Calculated properties

Q: What does r²SCANh give for orthorhombic CuGeO3 (Pnma)?
A: The theoretical smallest direct band-gap energy Eg,dir is 3.28 eV and the mass per unit volume is 5.79 g/cm³.
As measured, CuGeO3 (dehydrated dioptase type, R-3) has a band gap of 3.47 eV (powder, 300 K, UV-VIS reflectance). As measured, CuGeO3 (Pmma) has a density of 5.11 g/cm³.

Task: estimate the DFT-HSE06 result for orthorhombic CaAlF5 (calcium aluminum fluoride) (Cmcm).
Answer: theoretical smallest direct band-gap energy Eg,dir 8.79 eV

Task: estimate the DFT-HSE06 result for Hg2ZnSe2Br2 (C2).
Answer: theoretical smallest direct band-gap energy Eg,dir 2.25 eV and theoretical Eg (with SOC) 2.22 eV

Q: What does DFT-HSE06 give for Ge3N4 (Cmcm)?
A: The theoretical smallest direct band-gap energy Eg,dir is 1.28 eV and the theoretical Eg (with SOC) is 0.65 eV.

Task: estimate the DFT-HSE06 result for cubic MgCd3Te4 (magnesium cadmium telluride) (P-43m).
Answer: theoretical smallest direct band-gap energy Eg,dir 2.00 eV

Q: What does r²SCAN+rVV10 give for Si3S7 (P1)?
A: The theoretical smallest direct band-gap energy Eg,dir is 2.14 eV.

Q: What does DFT-HSE06 give for tetragonal ThNI (P4/nmm)?
A: The theoretical smallest direct band-gap energy Eg,dir is 3.61 eV.

Q: What does DFT-HSE06 give for orthorhombic Ca5Bi6NiO12Cl6 (Amm2)?
A: The theoretical smallest direct band-gap energy Eg,dir is 3.76 eV.

Q: What does DFT-HSE06 give for triclinic Zn7Be5Si6O24 (P1)?
A: The theoretical smallest direct band-gap energy Eg,dir is 5.80 eV, the mass per unit volume is 3.87 g/cm³ and the energy above the lowest-energy combination of other phases is 17 meV atom⁻¹.

Task: estimate the DFT-r2SCAN result for triclinic Ge3WN6 (P-1) (NSP calculation).
Answer: theoretical smallest direct band-gap energy Eg,dir 1.31 eV

Task: estimate the r²SCAN+rVV10 result for Ca2PbSnPo3Te (Pmmm).
Answer: theoretical smallest direct band-gap energy Eg,dir 0.19 eV

Task: estimate the DFT-HSE06 result for monoclinic Mg3MnScN4 (magnesium manganese scandium nitride) (P21/m).
Answer: theoretical smallest direct band-gap energy Eg,dir 1.55 eV and mass per unit volume 3.63 g/cm³